Computed values

Formula, Symmetry, Case, Functional, Average volume per atom [Å³ per atom], measured
B3LiTi, "R-3m, no. 166", -, r2SCAN, 9.8, -
CsNi3Ge4, R-3m, no spin, r2SCAN+rVV10, 19.1, -
NaLa(O2)2, P-1, -, r2SCAN, 13.0, -
Al12Ba8NaO24Sb, "Pm-3m, no. 221", -, r2SCAN, 19.6, -
Li15MnNO7, "Pm, no. 6", -, r2SCAN, 8.2, -
C5Zr6, "C2/m, no. 12", -, r2SCAN, 14.3, -
CdO6Sb2, "P42/mnm, no. 136", -, r2SCAN+rVV10, 12.2, -
AsC5Nb2Zr4, "P63/mmc, no. 194", -, r2SCAN, 13.5, -
BiK2Mg2Sb, "P4mm, no. 99", -, r2SCAN, 32.8, -
Ag2MnSe4Si, "Pmn21, no. 31", -, r2SCAN+rVV10, 24.3, -
iron(II) tungstate (FeWO4), "P-1, no. 2", -, r2SCAN+U, 11.3, FeWO4 (P2/c): volume = 11.66 Å³/atom (diffraction)
C2MoTi, "R-3m, no. 166", -, PBEsol, 9.9, -
AlHo4Ir, "F-43m, no. 216", -, r2SCAN, 24.9, -
Ra2Ba2O(O2)3, P4/nmm, -, HSE06, 18.3, -
Ba2Ge2Ni, "Cmmm, no. 65", -, r2SCAN, 26.7, -
As4CsK3Si2, "C2/m, no. 12", -, r2SCAN+rVV10, 30.6, -
Ba3O13Sr2V3, "P-3, no. 147", -, r2SCAN, 16.5, -
gamma-tellurium dioxide, "P212121, no. 19", -, r2SCAN, 15.8, volume = 15.23 Å³/atom (diffraction)
Os2ReW, "Cmcm, no. 63", -, r2SCAN, 14.6, -
Cs2Ge4N3Sc8, "I4/mmm, no. 139", no spin, r2SCAN, 21.6, -
C4NbTi4, "I4/m, no. 87", -, r2SCAN, 11.5, -
Ge2MnNi12Si10, "Pmmm, no. 47", -, r2SCAN, 12.3, -
CdGe3O24P6Sr2, "Cm, no. 8", -, r2SCANh, 12.0, -
Cu3O6Y, "C2/m, no. 12", -, r2SCAN+U+rVV10, 11.3, -
AlO12ScW3, "P213, no. 198", -, r2SCAN, 17.5, -
Cd9Se2Te7, "F-43m, no. 216", -, r2SCAN+rVV10, 33.1, -
Bi2Sr8Te5, "I4/mmm, no. 139", -, r2SCAN+rVV10, 40.6, -
CaHfSb2, "R-3m, no. 166", -, r2SCAN, 28.0, -
LaSc7Au8Ge8, P3m1, -, r2SCAN, 19.3, -
Co4CsCu3Ge2O12, "Amm2, no. 38", -, r2SCAN+U, 12.2, -
MgZnBe2Te4, Pc, -, r2SCAN, 26.6, -
MoTeSe, P321, -, rev-vdW-DF2, 23.9, -